Relaxed structures from a DFT study of interstitial W in MoS2 (R3m)

They can include metastable forms and reference structures, such as a clean host or a free molecule. Learned potentials proposed many of the starting structures, and made any amorphous part.

A periodic cell (Mo16S32W, charge -2), relaxed in r2SCAN+rVV10 with forces of up to 0.15 eV/Å left:
49
Lattice="6.3508 -3.6667 -6.1949 0 7.3333 -6.1949 6.3508 3.6667 6.1949" pbc="T T T"
W 7.941 4.641 -9.05
S 6.292 3.621 -7.811
S 4.75 0.913 -7.717
Mo 4.754 -0.912 -6.165
Mo 3.168 1.822 -6.165
Mo 6.392 1.771 -6.171
Mo 9.491 1.771 -6.17
Mo 1.593 4.582 -6.199
Mo 4.756 4.608 -6.19
Mo 7.949 4.638 -6.234
Mo 11.117 4.603 -6.196
S 6.44 -1.901 -4.675
S 6.395 3.674 -4.678
S 9.49 3.671 -4.674
S 4.726 6.421 -4.651
S 11.154 6.42 -4.658
S 1.586 6.52 -4.669
S 4.769 0.911 -4.608
S 7.941 0.861 -4.623
S 3.177 3.678 -4.624
S 7.939 6.417 -4.638
S 7.936 -0.76 -1.655
S 4.806 -0.934 -1.597
S 3.212 1.849 -1.602
S 12.667 1.852 -1.599
S 1.59 4.604 -1.609
S 3.247 7.273 -1.643
S 6.353 1.854 -1.533
S 9.526 1.853 -1.535
S 4.779 4.578 -1.523
S 7.942 4.566 -1.524
S 6.367 7.315 -1.54
S 9.515 7.313 -1.541
Mo 3.179 -0.021 -0.095
Mo 1.592 2.766 -0.087
Mo 6.324 0.014 0.021
Mo 9.552 0.014 0.017
Mo 7.943 2.744 0.039
Mo 4.772 2.753 0.028
Mo 6.367 5.488 0.028
S 3.086 1.769 1.522
S 6.347 1.834 1.595
S 9.533 1.832 1.595
S 4.763 4.579 1.586
S 7.941 4.574 1.602
S 6.349 7.345 1.564
S 4.72 2.733 4.595
S 7.941 2.709 4.568
Mo 6.352 3.644 6.095

A periodic cell (Mo16S32W, charge -2, atomic moments summing to 1.7 μB), relaxed in r2SCAN+rVV10 with forces of up to 0.18 eV/Å left:
49
Lattice="6.3508 -3.6667 -6.1949 0 7.3333 -6.1949 6.3508 3.6667 6.1949" pbc="T T T"
W 7.939 4.56 -9.039
S 6.24 3.603 -7.858
Mo 4.756 -0.916 -6.173
Mo 3.168 1.825 -6.167
Mo 6.38 1.798 -6.177
Mo 9.502 1.799 -6.178
Mo 1.59 4.577 -6.177
Mo 4.743 4.619 -6.178
Mo 7.939 4.588 -6.224
Mo 11.137 4.617 -6.179
Mo 6.306 7.329 -6.18
Mo 9.574 7.329 -6.179
S 6.436 -1.871 -4.672
S 6.373 3.682 -4.666
S 9.505 3.683 -4.666
S 7.94 6.399 -4.662
S 1.59 6.523 -4.667
S 4.767 0.914 -4.614
S 7.941 0.882 -4.637
S 3.177 3.671 -4.613
S 4.729 6.435 -4.639
S 11.152 6.435 -4.641
S 7.939 -0.812 -1.655
S 3.288 7.269 -1.665
S 4.792 -0.935 -1.602
S 3.208 1.856 -1.601
S 12.672 1.856 -1.6
S 1.588 4.622 -1.603
S 7.94 10.051 -1.595
S 6.354 1.841 -1.537
S 9.527 1.841 -1.536
S 4.781 4.582 -1.528
S 7.94 4.573 -1.525
S 11.099 4.581 -1.527
S 6.369 7.323 -1.533
S 9.51 7.322 -1.533
Mo 3.196 -0.008 -0.085
Mo 1.591 2.775 -0.087
Mo 7.941 2.742 0.025
Mo 4.776 2.751 0.019
Mo 6.364 5.492 0.028
S 3.097 1.796 1.521
S 6.348 1.828 1.582
S 9.533 1.827 1.582
S 4.763 4.581 1.579
S 7.941 4.57 1.593
S 6.352 7.338 1.581
S 4.737 2.732 4.594
Mo 6.336 3.659 6.11

A periodic cell (Mo16S32W, charge -1, atomic moments summing to 0.9 μB), relaxed in r2SCAN+rVV10 with forces of up to 0.14 eV/Å left:
49
Lattice="6.3508 -3.6667 -6.1949 0 7.3333 -6.1949 6.3508 3.6667 6.1949" pbc="T T T"
W 7.936 4.589 -9.079
S 6.283 3.613 -7.8
S 4.749 0.913 -7.715
Mo 4.757 -0.913 -6.165
Mo 3.169 1.827 -6.161
Mo 6.384 1.782 -6.17
Mo 9.498 1.783 -6.171
Mo 1.589 4.577 -6.182
Mo 4.749 4.615 -6.19
Mo 7.938 4.607 -6.249
Mo 11.132 4.614 -6.192
Mo 6.318 7.332 -6.191
Mo 9.564 7.333 -6.19
S 6.433 -1.887 -4.677
S 6.382 3.68 -4.67
S 9.499 3.681 -4.671
S 7.941 6.401 -4.663
S 11.151 6.429 -4.651
S 1.59 6.519 -4.678
S 4.765 0.912 -4.608
S 7.941 0.873 -4.621
S 3.18 3.676 -4.618
S 4.73 6.429 -4.649
S 7.94 -0.787 -1.655
S 4.796 -0.934 -1.605
S 3.209 1.857 -1.598
S 12.671 1.858 -1.596
S 1.589 4.611 -1.599
S 3.243 7.281 -1.607
S 7.941 10.047 -1.607
S 6.351 1.851 -1.536
S 9.53 1.851 -1.535
S 4.78 4.58 -1.522
S 7.94 4.575 -1.521
S 6.371 7.317 -1.538
S 9.508 7.316 -1.536
Mo 3.194 -0.013 -0.095
Mo 1.591 2.772 -0.081
Mo 7.941 2.743 0.03
Mo 4.774 2.754 0.027
Mo 6.362 5.494 0.032
S 3.1 1.78 1.515
S 6.35 1.825 1.579
S 9.531 1.824 1.58
S 4.765 4.579 1.585
S 7.94 4.572 1.599
S 6.348 7.343 1.575
S 4.734 2.735 4.59
Mo 6.34 3.654 6.1

A periodic cell (Mo16S32W, charge -1, atomic moments summing to 2.5 μB), relaxed in r2SCAN+rVV10 with forces of up to 0.12 eV/Å left:
49
Lattice="6.3508 -3.6667 -6.1949 0 7.3333 -6.1949 6.3508 3.6667 6.1949" pbc="T T T"
W 7.938 4.581 -9.076
S 6.28 3.63 -7.814
Mo 3.172 1.825 -6.176
Mo 6.366 1.809 -6.186
Mo 9.516 1.81 -6.187
Mo 4.742 4.598 -6.181
Mo 7.941 4.584 -6.156
S 6.421 -1.862 -4.68
S 1.59 6.496 -4.668
S 4.764 0.911 -4.624
S 7.941 0.882 -4.647
S 3.171 3.664 -4.62
S 6.351 3.667 -4.643
S 9.529 3.667 -4.642
S 4.734 6.434 -4.644
S 7.939 6.425 -4.64
S 11.147 6.433 -4.644
S 4.792 -0.937 -1.588
S 7.938 -0.862 -1.585
S 3.206 1.849 -1.605
S 6.357 1.844 -1.551
S 1.588 4.622 -1.597
S 3.248 7.296 -1.619
S 7.94 10.052 -1.598
S 9.524 1.843 -1.549
S 4.779 4.583 -1.543
S 7.941 4.574 -1.535
S 11.101 4.582 -1.541
S 6.366 7.322 -1.544
S 9.514 7.32 -1.545
Mo 3.192 -0.01 -0.08
Mo 1.591 2.774 -0.091
Mo 6.321 0.012 0.012
Mo 9.559 0.009 0.013
Mo 7.942 2.74 0.017
Mo 4.779 2.753 0.004
Mo 11.104 2.752 0.007
Mo 6.361 5.492 0.017
Mo 7.942 8.238 0.003
Mo 4.785 8.264 0.013
S 3.113 1.807 1.514
S 6.346 1.84 1.577
S 9.535 1.838 1.577
S 4.766 4.578 1.569
S 7.941 4.572 1.579
S 6.359 7.331 1.573
S 4.736 2.73 4.607
S 6.323 5.516 4.592
Mo 6.339 3.655 6.114

A periodic cell (Mo32S64W, charge -2, atomic moments summing to 1.7 μB), relaxed in r2SCAN+rVV10:
97
Lattice="-12.7017 0 0 -6.3508 -11 0 -6.3508 -3.6667 12.3898" pbc="T T T"
Mo -6.338 -5.524 0.002
Mo -3.19 -5.522 0.001
Mo -7.957 -2.72 0
S -15.882 -9.166 1.535
S -12.698 -9.162 1.546
S -9.53 -9.163 1.547
S -6.347 -9.165 1.534
S -14.284 -6.412 1.549
S -11.116 -6.414 1.545
S -7.945 -6.413 1.55
S -12.702 -3.667 1.549
S -9.529 -3.668 1.549
S -6.325 -3.648 1.507
S -3.202 -3.646 1.505
S -11.114 -0.907 1.534
S -4.762 -0.945 1.503
S -1.572 -0.905 1.549
S -4.763 -6.429 1.554
S -7.954 -0.905 1.552
S -19.051 -10.992 4.598
S -15.875 -10.992 4.598
S -12.692 -11.001 4.605
S -9.534 -11.002 4.605
S -14.319 -8.259 4.56
S -11.113 -8.265 4.557
S -7.906 -8.259 4.558
S -17.464 -8.242 4.596
S -15.88 -5.48 4.603
S -12.72 -5.48 4.553
S -9.505 -5.479 4.554
S -6.346 -5.48 4.601
S -14.3 -2.744 4.603
S -11.112 -2.705 4.559
S -7.926 -2.743 4.603
S -4.763 -2.743 4.618
Mo -14.288 -10.07 6.147
Mo -7.94 -10.07 6.145
Mo -15.874 -7.327 6.145
Mo -12.727 -7.337 6.071
Mo -9.5 -7.337 6.069
Mo -6.353 -7.326 6.144
Mo -11.114 -4.548 6.07
Mo -12.699 -1.828 6.145
Mo -9.528 -1.828 6.145
Mo -17.463 -10.074 6.153
Mo -11.112 -10.074 6.161
Mo -14.284 -4.577 6.157
Mo -7.938 -4.576 6.158
Mo -4.764 -4.577 6.167
Mo -6.353 -1.824 6.167
Mo -3.175 -1.825 6.167
S -19.055 -10.993 7.702
S -15.874 -10.993 7.704
S -12.701 -10.982 7.715
S -9.522 -10.984 7.718
S -17.464 -8.239 7.704
S -14.274 -8.232 7.693
S -7.952 -8.233 7.69
S -11.11 -8.15 7.678
S -15.868 -5.497 7.713
S -12.621 -5.535 7.679
S -9.599 -5.535 7.676
S -6.357 -5.499 7.716
S -11.114 -2.759 7.691
S -14.281 -2.745 7.715
S -7.946 -2.746 7.715
S -4.764 -2.742 7.723
W -11.12 -6.42 9.514
S -12.808 -7.391 10.698
S -9.418 -7.39 10.693
S -11.112 -4.464 10.698
S -22.223 -12.826 10.817
S -19.056 -12.826 10.83
S -15.87 -12.823 10.826
S -12.705 -12.826 10.816
S -20.639 -10.084 10.83
S -17.466 -10.079 10.826
S -14.293 -10.088 10.829
S -11.114 -10.079 10.815
S -19.043 -7.328 10.826
S -15.887 -7.329 10.829
S -17.464 -4.584 10.816
S -14.291 -4.58 10.811
S -7.935 -4.579 10.81
Mo -11.117 -6.417 12.328
Mo -15.845 -14.662 12.386
Mo -20.639 -11.912 12.384
Mo -17.464 -11.913 12.377
Mo -14.291 -11.912 12.382
Mo -11.114 -11.914 12.368
Mo -19.054 -9.161 12.377
Mo -15.878 -9.163 12.377
Mo -17.466 -6.414 12.383
Mo -7.919 -6.386 12.387
Mo -15.879 -3.66 12.366
Mo -12.733 -3.667 12.387
Mo -6.347 -3.66 12.366

A periodic cell (Mo16S32W, charge +1, net moment 1 μB), relaxed in HSE06:
49
Lattice="6.3508 -3.6667 -6.1949 0 7.3333 -6.1949 6.3508 3.6667 6.1949" pbc="T T T"
W 7.941 4.558 -9.15
S 7.94 0.95 -7.765
S 4.751 0.912 -7.709
S 6.33 3.649 -7.733
Mo 4.759 -0.915 -6.173
Mo 3.177 1.833 -6.168
Mo 6.364 1.812 -6.188
Mo 9.517 1.812 -6.188
Mo 1.59 4.574 -6.171
Mo 4.748 4.602 -6.196
Mo 7.941 4.581 -6.194
S 6.418 -1.87 -4.701
S 7.94 0.884 -4.66
S 6.351 3.672 -4.667
S 9.529 3.672 -4.666
S 4.736 6.434 -4.674
S 7.94 6.414 -4.673
S 11.145 6.435 -4.673
S 1.591 6.496 -4.706
S 4.765 0.912 -4.64
S 3.18 3.669 -4.64
S 4.79 -0.934 -1.581
S 7.939 -0.887 -1.554
S 3.207 1.857 -1.579
S 12.674 1.856 -1.577
S 7.94 10.046 -1.575
S 6.35 1.85 -1.524
S 9.53 1.849 -1.524
S 4.778 4.579 -1.514
S 7.94 4.585 -1.509
S 3.199 7.315 -1.537
S 6.37 7.322 -1.521
S 9.509 7.322 -1.521
Mo 3.198 -0.009 -0.087
Mo 1.59 2.773 -0.078
Mo 6.328 -0.001 -0.009
Mo 9.552 -0.002 -0.008
Mo 7.941 2.744 0.018
Mo 4.772 2.752 0.021
Mo 6.354 5.5 0.026
Mo 4.781 8.268 0
S 3.114 1.797 1.493
S 6.351 1.827 1.545
S 9.53 1.827 1.545
S 4.766 4.579 1.554
S 7.941 4.575 1.564
S 6.35 7.337 1.554
S 4.74 2.733 4.616
Mo 6.333 3.657 6.108

A periodic cell (Mo16S32W, charge -2, net moment 2 μB), relaxed in HSE06 with forces of up to 0.15 eV/Å left:
49
Lattice="6.3508 -3.6667 -6.1949 0 7.3333 -6.1949 6.3508 3.6667 6.1949" pbc="T T T"
W 7.939 4.561 -9.023
S 6.239 3.6 -7.859
S 4.746 0.911 -7.701
S 3.157 3.654 -7.704
Mo 4.758 -0.914 -6.163
Mo 3.167 1.826 -6.165
Mo 6.375 1.793 -6.182
Mo 9.506 1.794 -6.182
Mo 1.59 4.578 -6.164
Mo 4.739 4.617 -6.182
Mo 7.94 4.589 -6.239
Mo 11.14 4.616 -6.183
Mo 6.306 7.335 -6.187
Mo 9.573 7.334 -6.186
S 6.438 -1.875 -4.684
S 7.941 0.886 -4.659
S 6.376 3.682 -4.694
S 9.503 3.683 -4.694
S 4.733 6.435 -4.667
S 7.939 6.398 -4.691
S 11.148 6.434 -4.668
S 1.59 6.528 -4.676
S 4.767 0.916 -4.633
S 3.18 3.669 -4.632
S 7.939 -0.81 -1.652
S 3.289 7.267 -1.666
S 4.79 -0.935 -1.579
S 3.209 1.856 -1.574
S 12.672 1.857 -1.572
S 1.589 4.62 -1.582
S 7.941 10.047 -1.567
S 6.353 1.845 -1.515
S 9.529 1.845 -1.514
S 4.783 4.579 -1.507
S 7.941 4.574 -1.505
S 6.373 7.322 -1.509
Mo 3.194 -0.007 -0.077
Mo 1.591 2.776 -0.077
Mo 7.941 2.745 0.025
Mo 4.774 2.753 0.029
Mo 6.364 5.493 0.029
S 3.095 1.793 1.509
S 6.35 1.827 1.56
S 9.53 1.826 1.56
S 4.764 4.583 1.56
S 7.941 4.57 1.575
S 6.349 7.336 1.562
S 4.74 2.733 4.617
Mo 6.338 3.659 6.118

A periodic cell (Mo16S32W, charge +4, net moment 2 μB), relaxed in HSE06:
49
Lattice="6.3508 -3.6667 -6.1949 0 7.3333 -6.1949 6.3508 3.6667 6.1949" pbc="T T T"
W 7.942 4.567 -9.201
S 6.3 3.613 -7.751
S 6.344 -1.849 -7.707
S 1.589 6.382 -7.706
Mo 7.941 4.562 -6.253
Mo 3.179 1.813 -6.179
Mo 6.357 1.783 -6.219
Mo 1.59 4.54 -6.163
Mo 4.741 4.578 -6.22
Mo 3.188 7.304 -6.192
S 4.766 0.911 -4.65
S 7.94 0.913 -4.659
S 6.355 3.649 -4.707
S 9.525 3.649 -4.706
S 4.784 6.387 -4.664
S 7.94 6.394 -4.709
S 11.097 6.388 -4.662
S 6.35 -1.855 -4.627
S 3.196 3.639 -4.649
S 1.59 6.39 -4.627
S 4.729 -0.918 -1.56
S 7.94 -0.872 -1.561
S 1.59 4.519 -1.553
S 3.23 7.279 -1.554
S 3.186 1.818 -1.513
S 6.342 1.853 -1.535
S 9.539 1.852 -1.535
S 4.791 4.537 -1.53
S 11.089 4.536 -1.531
S 7.94 4.566 -1.524
S 6.389 7.303 -1.531
S 9.49 7.303 -1.532
Mo 6.327 -0.01 -0.031
Mo 9.554 -0.01 -0.03
Mo 1.59 2.738 0.007
Mo 4.784 2.737 0.027
Mo 7.941 2.728 0.013
Mo 11.098 2.737 0.028
Mo 3.173 5.45 -0.023
Mo 6.352 5.48 0.016
Mo 4.789 8.244 -0.024
Mo 6.342 10.97 0.004
S 6.368 1.799 1.542
S 9.513 1.799 1.543
S 4.764 4.578 1.545
S 6.335 7.305 1.546
S 3.181 1.812 1.567
S 7.941 4.56 1.555
S 4.8 2.748 4.636

A periodic cell (Mo16S32W, charge -1, net moment 1 μB), relaxed in HSE06 with forces of up to 0.11 eV/Å left:
49
Lattice="6.3508 -3.6667 -6.1949 0 7.3333 -6.1949 6.3508 3.6667 6.1949" pbc="T T T"
W 7.936 4.594 -9.068
S 6.29 3.614 -7.791
S 4.746 0.908 -7.696
Mo 7.937 4.627 -6.273
Mo 4.759 -0.912 -6.155
Mo 3.17 1.828 -6.16
Mo 6.378 1.77 -6.175
Mo 1.589 4.58 -6.165
Mo 4.747 4.615 -6.197
S 6.434 -1.89 -4.686
S 6.39 3.678 -4.707
S 9.489 3.679 -4.709
S 4.734 6.427 -4.674
S 7.941 6.401 -4.689
S 11.148 6.427 -4.674
S 1.591 6.522 -4.689
S 4.764 0.913 -4.625
S 7.941 0.874 -4.647
S 3.186 3.675 -4.638
S 7.94 -0.776 -1.659
S 4.794 -0.933 -1.585
S 3.211 1.856 -1.569
S 12.67 1.856 -1.567
S 1.589 4.604 -1.576
S 3.235 7.282 -1.596
S 7.941 10.044 -1.576
S 6.35 1.854 -1.513
S 9.532 1.854 -1.512
S 4.783 4.576 -1.503
S 7.941 4.577 -1.5
S 6.374 7.317 -1.513
S 9.505 7.317 -1.511
Mo 3.195 -0.013 -0.085
Mo 1.591 2.767 -0.07
Mo 6.317 0 -0.003
Mo 9.566 0 -0.002
Mo 7.941 2.747 0.029
Mo 4.773 2.755 0.037
Mo 3.153 5.438 0.019
Mo 6.361 5.495 0.034
Mo 4.782 8.282 -0.003
S 3.1 1.777 1.506
S 6.353 1.822 1.556
S 9.528 1.821 1.558
S 4.766 4.58 1.569
S 7.94 4.574 1.58
S 6.342 7.342 1.556
S 4.737 2.736 4.61
Mo 6.337 3.654 6.11

A periodic cell (Mo16S32W, charge +2, net moment 2 μB), relaxed in HSE06:
49
Lattice="6.3508 -3.6667 -6.1949 0 7.3333 -6.1949 6.3508 3.6667 6.1949" pbc="T T T"
W 7.949 4.524 -9.172
S 4.765 6.391 -7.761
S 6.317 3.606 -7.733
Mo 4.756 -0.936 -6.167
Mo 3.178 1.812 -6.165
Mo 6.371 1.787 -6.183
Mo 4.746 4.577 -6.2
Mo 7.939 4.569 -6.209
Mo 6.33 7.317 -6.208
Mo 9.552 7.315 -6.205
S 6.415 -1.866 -4.689
S 7.939 0.87 -4.652
S 6.359 3.656 -4.673
S 9.52 3.656 -4.671
S 1.583 6.44 -4.7
S 4.751 6.407 -4.672
S 7.94 6.393 -4.68
S 11.131 6.41 -4.669
S 4.767 0.894 -4.636
S 3.185 3.647 -4.64
S 7.944 -0.869 -1.561
S 3.205 1.83 -1.563
S 12.675 1.831 -1.565
S 1.59 4.588 -1.567
S 7.941 10.03 -1.556
S 4.76 10.055 -1.568
S 6.35 1.839 -1.522
S 9.532 1.838 -1.52
S 4.777 4.554 -1.509
S 7.94 4.564 -1.505
S 11.103 4.552 -1.508
S 3.21 7.278 -1.535
S 6.371 7.297 -1.52
S 9.507 7.295 -1.522
Mo 3.186 -0.023 -0.054
Mo 1.59 2.756 -0.07
Mo 4.777 2.731 0.026
Mo 7.941 2.724 0.025
Mo 3.16 5.454 0.013
Mo 6.352 5.478 0.03
Mo 4.783 8.246 -0.001
Mo 7.941 8.208 0.024
S 3.116 1.808 1.504
S 6.353 1.799 1.549
S 9.529 1.8 1.551
S 4.765 4.561 1.559
S 7.941 4.556 1.569
S 6.346 7.312 1.556
Mo 6.34 3.641 6.135

A periodic cell (Mo16S32W, charge +2), relaxed in HSE06 with forces of up to 0.11 eV/Å left:
49
Lattice="6.3508 -3.6667 -6.1949 0 7.3333 -6.1949 6.3508 3.6667 6.1949" pbc="T T T"
W 7.943 4.557 -9.152
S 4.775 6.387 -7.769
S 6.359 3.646 -7.709
S 9.523 3.645 -7.706
S 7.94 6.389 -7.71
Mo 3.177 1.81 -6.174
Mo 6.356 1.792 -6.201
Mo 4.75 4.574 -6.204
Mo 6.333 7.319 -6.211
Mo 9.548 7.319 -6.209
Mo 7.941 4.562 -6.147
S 6.392 -1.876 -4.68
S 7.94 0.874 -4.667
S 6.331 3.636 -4.656
S 9.548 3.636 -4.654
S 1.591 6.442 -4.68
S 4.749 6.407 -4.674
S 7.939 6.423 -4.661
S 11.131 6.407 -4.671
S 4.762 0.896 -4.646
S 3.183 3.643 -4.646
S 3.202 1.831 -1.565
S 12.678 1.83 -1.564
S 1.589 4.576 -1.564
S 7.939 10.03 -1.558
S 4.753 10.053 -1.571
S 6.35 1.837 -1.532
S 9.529 1.836 -1.531
S 4.783 4.556 -1.525
S 7.94 4.565 -1.518
S 11.097 4.555 -1.525
S 6.371 7.302 -1.525
S 9.507 7.302 -1.526
Mo 3.194 -0.03 -0.064
Mo 1.59 2.744 -0.057
Mo 4.776 2.735 0.015
Mo 7.941 2.726 0.014
Mo 11.106 2.735 0.015
Mo 3.174 5.459 -0.005
Mo 6.354 5.477 0.021
Mo 4.78 8.239 -0.006
Mo 7.941 8.215 0.022
S 3.139 1.79 1.515
S 6.354 1.811 1.542
S 9.527 1.811 1.543
S 4.769 4.562 1.549
S 6.348 7.31 1.549
S 7.941 4.556 1.559
Mo 6.337 3.636 6.133

A periodic cell (Mo16S32W, net moment 2 μB), relaxed in HSE06 with forces of up to 0.12 eV/Å left:
49
Lattice="6.3508 -3.6667 -6.1949 0 7.3333 -6.1949 6.3508 3.6667 6.1949" pbc="T T T"
W 7.94 4.609 -9.109
S 4.798 6.397 -7.77
S 11.081 6.398 -7.77
S 4.749 0.91 -7.711
S 6.334 3.644 -7.746
Mo 4.758 -0.912 -6.171
Mo 3.175 1.828 -6.172
Mo 6.367 1.791 -6.183
Mo 1.59 4.577 -6.183
Mo 4.752 4.595 -6.199
Mo 7.942 4.62 -6.184
S 6.421 -1.883 -4.696
S 7.94 0.875 -4.661
S 6.364 3.663 -4.675
S 9.517 3.662 -4.673
S 4.735 6.425 -4.677
S 7.94 6.431 -4.655
S 11.145 6.425 -4.678
S 1.589 6.499 -4.696
S 4.763 0.911 -4.637
S 3.178 3.67 -4.646
S 7.938 -0.831 -1.596
S 3.209 1.851 -1.577
S 12.672 1.851 -1.576
S 1.589 4.606 -1.572
S 3.197 7.308 -1.554
S 7.94 10.045 -1.584
S 6.352 1.853 -1.524
S 9.529 1.852 -1.524
S 4.78 4.577 -1.517
S 7.94 4.579 -1.512
S 6.368 7.319 -1.525
S 9.512 7.318 -1.525
Mo 3.193 -0.016 -0.086
Mo 1.59 2.764 -0.076
Mo 6.333 0.009 -0.001
Mo 9.547 0.008 -0.001
Mo 7.941 2.747 0.021
Mo 4.773 2.754 0.023
Mo 3.164 5.457 0.012
Mo 6.356 5.495 0.022
Mo 4.776 8.261 -0.005
S 3.11 1.785 1.498
S 6.35 7.337 1.548
S 6.351 1.834 1.554
S 9.53 1.833 1.554
S 4.768 4.578 1.558
S 7.941 4.577 1.565
Mo 6.338 3.65 6.108

A periodic cell (Mo16S32W), relaxed in HSE06 with forces of up to 0.29 eV/Å left:
49
Lattice="6.3508 -3.6667 -6.1949 0 7.3333 -6.1949 6.3508 3.6667 6.1949" pbc="T T T"
W 7.939 4.541 -9.099
S 6.287 3.625 -7.76
S 4.748 0.905 -7.698
Mo 7.94 4.568 -6.299
Mo 4.759 -0.918 -6.158
Mo 3.171 1.832 -6.162
Mo 6.376 1.799 -6.186
Mo 9.505 1.801 -6.186
Mo 1.589 4.571 -6.163
Mo 4.729 4.628 -6.192
Mo 6.303 7.322 -6.197
Mo 9.579 7.322 -6.197
S 6.432 -1.874 -4.686
S 6.372 3.693 -4.704
S 9.507 3.694 -4.705
S 4.728 6.437 -4.663
S 7.941 6.369 -4.711
S 11.154 6.437 -4.663
S 1.591 6.508 -4.7
S 4.769 0.919 -4.636
S 7.941 0.893 -4.648
S 3.18 3.67 -4.634
S 4.78 -0.925 -1.586
S 7.94 -0.824 -1.622
S 3.207 1.861 -1.565
S 12.674 1.861 -1.564
S 1.589 4.614 -1.579
S 3.241 7.292 -1.567
S 7.941 10.048 -1.567
S 6.347 1.846 -1.512
S 9.533 1.846 -1.511
S 4.781 4.573 -1.503
S 7.94 4.579 -1.502
S 6.377 7.319 -1.517
S 9.502 7.319 -1.516
Mo 3.197 -0.006 -0.081
Mo 1.591 2.779 -0.068
Mo 4.772 2.75 0.036
Mo 7.941 2.744 0.025
Mo 6.36 5.499 0.032
Mo 4.8 8.295 0.003
S 3.099 1.791 1.507
S 6.354 1.818 1.551
S 9.526 1.817 1.551
S 4.761 4.586 1.558
S 7.941 4.572 1.574
S 6.348 7.337 1.56
S 4.751 2.743 4.61
Mo 6.336 3.661 6.115

A periodic cell (Mo16S32W, charge +3, net moment 1 μB), relaxed in HSE06:
49
Lattice="6.3508 -3.6667 -6.1949 0 7.3333 -6.1949 6.3508 3.6667 6.1949" pbc="T T T"
W 7.948 4.599 -9.177
S 4.758 6.401 -7.762
S 6.321 3.635 -7.73
S 7.943 6.424 -7.724
Mo 3.18 1.814 -6.179
Mo 6.352 1.788 -6.215
Mo 1.59 4.549 -6.169
Mo 4.746 4.578 -6.21
Mo 7.939 4.558 -6.199
Mo 3.192 7.3 -6.231
Mo 6.329 7.321 -6.212
Mo 9.553 7.319 -6.209
S 6.352 -1.894 -4.656
S 4.766 0.905 -4.65
S 7.939 0.898 -4.666
S 6.341 3.64 -4.68
S 9.537 3.64 -4.678
S 1.583 6.425 -4.66
S 4.762 6.395 -4.667
S 7.939 6.404 -4.679
S 11.119 6.397 -4.664
S 3.188 3.644 -4.648
S 1.59 4.533 -1.551
S 4.766 10.064 -1.567
S 3.191 1.825 -1.535
S 6.347 1.841 -1.534
S 9.536 1.839 -1.532
S 12.689 1.825 -1.536
S 4.788 4.547 -1.532
S 11.092 4.545 -1.532
S 7.941 4.567 -1.523
S 3.208 7.305 -1.531
S 6.378 7.307 -1.527
S 9.5 7.306 -1.529
S 7.94 10.038 -1.543
Mo 1.589 2.729 -0.008
Mo 4.782 2.739 0.02
Mo 7.941 2.728 0.011
Mo 11.102 2.738 0.021
Mo 3.178 5.455 -0.019
Mo 6.351 5.481 0.016
Mo 4.782 8.246 -0.01
Mo 6.335 10.964 -0.041
S 3.18 1.78 1.538
S 6.364 1.81 1.543
S 9.519 1.811 1.544
S 4.766 4.572 1.545
S 6.344 7.31 1.548
S 7.941 4.561 1.553

A periodic cell (Mo16S32W, charge -2), relaxed in HSE06 with forces of up to 0.13 eV/Å left:
49
Lattice="6.3508 -3.6667 -6.1949 0 7.3333 -6.1949 6.3508 3.6667 6.1949" pbc="T T T"
W 7.943 4.647 -9.037
S 6.301 3.621 -7.802
S 4.748 0.909 -7.696
S 3.164 3.647 -7.712
Mo 7.953 4.651 -6.261
Mo 4.756 -0.914 -6.155
Mo 3.168 1.824 -6.164
Mo 6.388 1.763 -6.175
Mo 9.495 1.764 -6.173
Mo 1.593 4.583 -6.187
Mo 4.759 4.607 -6.196
Mo 11.112 4.602 -6.203
S 6.442 -1.904 -4.684
S 6.407 3.674 -4.713
S 9.48 3.669 -4.706
S 4.728 6.418 -4.675
S 7.939 6.416 -4.665
S 11.151 6.418 -4.682
S 1.586 6.523 -4.68
S 4.769 0.913 -4.627
S 7.94 0.861 -4.646
S 3.183 3.678 -4.644
S 7.935 -0.756 -1.654
S 4.803 -0.934 -1.577
S 11.073 -0.933 -1.579
S 3.213 1.848 -1.574
S 12.665 1.851 -1.572
S 1.59 4.598 -1.587
S 3.24 7.271 -1.636
S 7.941 10.041 -1.599
S 6.352 1.856 -1.511
S 9.527 1.855 -1.512
S 4.781 4.574 -1.502
S 7.942 4.569 -1.503
S 6.367 7.316 -1.516
Mo 3.18 -0.021 -0.087
Mo 1.591 2.763 -0.076
Mo 6.321 0.016 0.015
Mo 9.552 0.016 0.012
Mo 7.942 2.748 0.038
Mo 4.77 2.751 0.039
Mo 6.365 5.49 0.029
S 3.084 1.766 1.513
S 6.343 7.346 1.544
S 6.35 1.833 1.574
S 9.53 1.831 1.574
S 4.763 4.58 1.568
S 7.941 4.577 1.582
Mo 6.349 3.644 6.103

A periodic cell (Mo16S32W, charge +3, net moment 3 μB), relaxed in DD-RSH-CAM:
49
Lattice="6.3508 -3.6667 -6.1949 0 7.3333 -6.1949 6.3508 3.6667 6.1949" pbc="T T T"
W 7.94 4.555 -9.2
S 4.754 6.401 -7.759
S 6.28 3.603 -7.742
Mo 3.18 1.814 -6.167
Mo 6.363 1.783 -6.198
Mo 4.745 4.585 -6.2
Mo 7.941 4.562 -6.227
Mo 3.188 7.306 -6.233
Mo 6.324 7.317 -6.207
Mo 9.557 7.317 -6.206
S 6.373 -1.866 -4.678
S 7.94 0.889 -4.655
S 6.363 3.654 -4.687
S 9.518 3.654 -4.687
S 1.591 6.418 -4.682
S 4.76 6.401 -4.663
S 7.94 6.385 -4.691
S 11.12 6.401 -4.662
S 4.768 0.903 -4.641
S 3.19 3.645 -4.64
S 7.94 -0.856 -1.557
S 1.589 4.55 -1.558
S 4.776 10.068 -1.563
S 3.198 1.827 -1.544
S 6.348 1.841 -1.526
S 9.532 1.841 -1.525
S 12.682 1.827 -1.543
S 4.786 4.548 -1.52
S 11.094 4.547 -1.519
S 7.94 4.566 -1.51
S 3.249 7.269 -1.546
S 6.378 7.301 -1.522
S 9.501 7.301 -1.522
S 7.94 10.035 -1.542
Mo 1.59 2.741 -0.032
Mo 4.785 2.737 0.024
Mo 7.941 2.725 0.022
Mo 11.097 2.737 0.024
Mo 3.167 5.449 -0.002
Mo 6.35 5.481 0.028
Mo 7.941 8.206 0.028
Mo 4.786 8.251 -0.004
Mo 6.342 10.973 -0.037
S 3.157 1.8 1.516
S 6.36 1.801 1.549
S 9.52 1.801 1.55
S 4.762 4.569 1.554
S 7.94 4.559 1.564
S 6.341 7.312 1.555
